{"compound": "monoclinic ordered In0.25Al0.75P", "space_group": "Cm, no. 8", "method": "DFT-HSE06", "E_form [eV/atom]": -0.6}
{"compound": "trigonal Ga2Fe6B", "space_group": "P31m, no. 157", "system": "germanium on the gallium site, 1 of 6 replaced", "method": "r2SCAN+rVV10", "DOS within ~0.4 eV of EF [states/eV per atom]": 0.494, "spin polarization ratio near the Fermi energy [%]": -58.65, "net magnetic moment of the simulation cell (spin only) [μ_B]": 44.3, "maximum local spin moment [μ_B]": 2.715}
{"compound": "orthorhombic GaIn2P2Sb (0 1 0) surface", "space_group": "Imm2, no. 44", "system": "12.5 Å thick layer", "method": "DFT-r2SCAN", "calculated minimum vertical band gap [eV]": 1.054}
{"compound": "trigonal W2ZrO8", "space_group": "P-3m1, no. 164", "system": "atomically thin sheet, 1-layer", "experiment": "bulk W2ZrO8 (P213): band gap 4.0 eV", "method": "HSE12s+SOC", "calculated minimum vertical band gap [eV]": 5.203}
{"compound": "monoclinic Mo2WS4Te2", "space_group": "Cm, no. 8", "system": "atomically thin sheet, 1-layer", "method": "rVV10", "electron affinity (EA) [eV]": 4.0}
{"compound": "hexagonal TlBaSb (11-20) surface", "space_group": "P63mc, no. 186", "system": "9.7 Å thick layer", "method": "PBEsol+D3", "electron affinity (EA) [eV]": 2.8}
{"compound": "cubic Laves phase Cr2Ti", "system": "manganese on the chromium site, 1 of 16 replaced", "method": "r2SCAN+rVV10", "DOS within ~0.4 eV of EF [states/eV per atom]": 0.578}
{"compound": "V2NiSe4", "system": "film with its surfaces parallel to the (010) planes, approximately 8 Å thick, with Te on the outermost Se sites", "method": "DFT-PBEsol", "DOS within ~0.2 eV of EF [states/eV per atom]": 0.750, "spin polarization ratio near the Fermi energy [%]": 6.05, "maximum local spin moment [μ_B]": 0.992}
{"compound": "half-Heusler BiPdYb (1 1 0) surface", "system": "11.7 Å thick layer", "method": "BLYP", "remark": "doubtful", "DOS within ~0.2 eV of EF [states/eV per atom]": 0.729}
{"compound": "trigonal In4Ag2Au3 (11-20) surface", "space_group": "P3m1, no. 156", "system": "9.0 Å thick layer", "method": "DFT-r2SCAN", "remark": "doubtful", "DOS within ~0.2 eV of EF [states/eV per atom]": 0.418}
{"compound": "monoclinic Tl2LiSbCl6", "space_group": "C2/m, no. 12", "system": "germanium on the antimony site, 1 of 4 replaced", "method": "DFT-PBEsol", "net magnetic moment of the simulation cell (spin only) [μ_B]": 1, "maximum local spin moment [μ_B]": 0.263}
{"compound": "Sc2PBi", "space_group": "R-3m", "system": "(11-20) surface, 7.6 Å film", "method": "DFT-PBEsol", "work function Φ [eV]": 4.0}
{"compound": "monoclinic CdAgCuSiS2Te2", "space_group": "C2, no. 5", "method": "WC", "remark": "doubtful: it includes the strain energy of another functional's geometry", "energy relative to the composition-weighted average of Cu2CdSiS2Te2 and Ag2CdSiS2Te2 in their Fmm2 forms [meV per atom]": -0.855}
{"compound": "trigonal SnMgYb", "space_group": "P31m, no. 157", "system": "indium on the tin site (next to 3 Mg and 6 Yb), 1 of 9 replaced", "method": "DFT-HSE06", "remark": "doubtful: it includes the strain energy of another functional's geometry", "ΔE_sub [eV]": 0.9}
{"compound": "tetragonal PtMg2 (1 0 1) surface", "space_group": "I4/mcm, no. 140", "system": "10.5 Å thick layer", "method": "DFT (LDA)", "remark": "doubtful", "DOS within ~0.2 eV of EF [states/eV per atom]": 0.414}
{"compound": "Ta2NbWC2", "space_group": "P3m1", "system": "(11-20) surface, 7.7 Å film", "method": "r2SCAN+SOC", "remark": "doubtful: it includes the strain energy of another functional's geometry", "surface energy [J/m^2]": 3.6}
{"compound": "rhombohedral Cr2Ti2C3", "space_group": "R-3m, no. 166", "method": "MACE-MPA-0 (machine-learned potential)", "remark": "doubtful: the cell is unstable against strain in DFT", "elastic stiffness coefficient c44 [GPa]": 49.97, "νH": 0.334, "longitudinal acoustic velocity (polycrystalline average) [km s⁻¹]": 7.564, "polycrystalline transverse sound velocity [km s⁻¹]": 3.779, "Debye temperature ΘD from the average sound velocity [K]": 576.5}
{"compound": "HfTi4C5", "space_group": "I4/m", "system": "neutral C vacancy (next to 1 Hf and 5 Ti), 40-atom cell, from the pure elements", "method": "TM", "remark": "doubtful: it includes the strain energy of another functional's geometry", "ΔEf [eV]": 0.9}
{"compound": "TaWS3Se", "space_group": "P1", "system": "Bi substituting for Se (next to 2 Ta and 1 W), 1 in 4", "method": "DFT-r2SCAN", "remark": "doubtful: it includes the strain energy of another functional's geometry", "ΔE_sub [eV]": 2.0}
{"compound": "hexagonal ZrHfCTe", "space_group": "P63mc, no. 186", "system": "neutral tellurium antisite on the hafnium site, 32 atoms/cell", "method": "r2SCAN+SOC", "DOS within ~0.4 eV of EF [states/eV per atom]": 0.268}
{"compound": "monoclinic Zr4AsSeS4", "space_group": "Cm, no. 8", "method": "r2SCAN+D3(BJ)-ATM", "remark": "doubtful: it includes the strain energy of another functional's geometry", "E_form [eV/atom]": -1.7}
{"compound": "TiCu7Al5", "space_group": "C2", "system": "Zn substituting for Al (next to 6 Cu), 1 in 10", "method": "MACE-MPA-0 (machine-learned potential)", "ΔE_sub [eV]": 0.5}
{"compound": "TiMnCoSn", "space_group": "F-43m", "method": "DFT-HSE06", "calculated band-gap energy [eV]": 1.0}
{"compound": "monoclinic Sr2O5I", "space_group": "C2, no. 5", "method": "DFT-r2SCAN", "unit-cell edge length a [angstrom]": 10.81, "unit-cell edge length b [angstrom]": 4.818, "lattice parameter c [angstrom]": 6.756, "density [g/cc]": 4.321, "⟨dNN⟩ [angstrom]": 2.039, "angle between the a and c axes of the conventional cell [degrees]": 123.4}
{"compound": "tetragonal Ga2AuPdCa (1 0 0) surface", "space_group": "P4/nmm, no. 129", "system": "6.3 Å thick layer", "method": "DFT-r2SCAN", "⟨dNN⟩ [angstrom]": 2.627, "film thickness (nucleus to nucleus) [angstrom]": 4.673, "minimum distance between any two atoms [angstrom]": 2.421}
{"compound": "beta-NiB4O7", "method": "WC", "maximum local spin moment [μ_B]": 1.627}
{"compound": "LaIrSn3", "space_group": "I4mm", "system": "(100) surface, 11.9 Å film", "method": "optPBE-vdW", "work function Φ [eV]": 4.1}
{"compound": "monoclinic ZrY2CaP4", "space_group": "P2/m, no. 10", "method": "MS-PBEl", "DOS within ~0.4 eV of EF [states/eV per atom]": 0.141}
{"compound": "orthorhombic Mo2W4Nb", "space_group": "Fmm2, no. 42", "method": "DFT-HSE06", "remark": "doubtful: it includes the strain energy of another functional's geometry", "E_form [eV/atom]": 0.0}
{"compound": "tetragonal ordered PtSe0.5S0.5", "space_group": "P4/mmm, no. 123", "method": "DFT-r2SCAN", "volume per atom [Å³ per atom]": 17}
{"compound": "tetragonal AuLaN (1 0 0) surface", "space_group": "P4/nmm, no. 129", "system": "9.1 Å thick layer", "method": "DFT-PBEsol", "surface energy [J/m^2]": 1.4}
{"compound": "trigonal NiLi2O2 (0001) surface", "space_group": "P-3m1, no. 164", "system": "14.8 Å thick layer", "method": "PBEsol+U", "calculated band-gap energy [eV]": 2.7}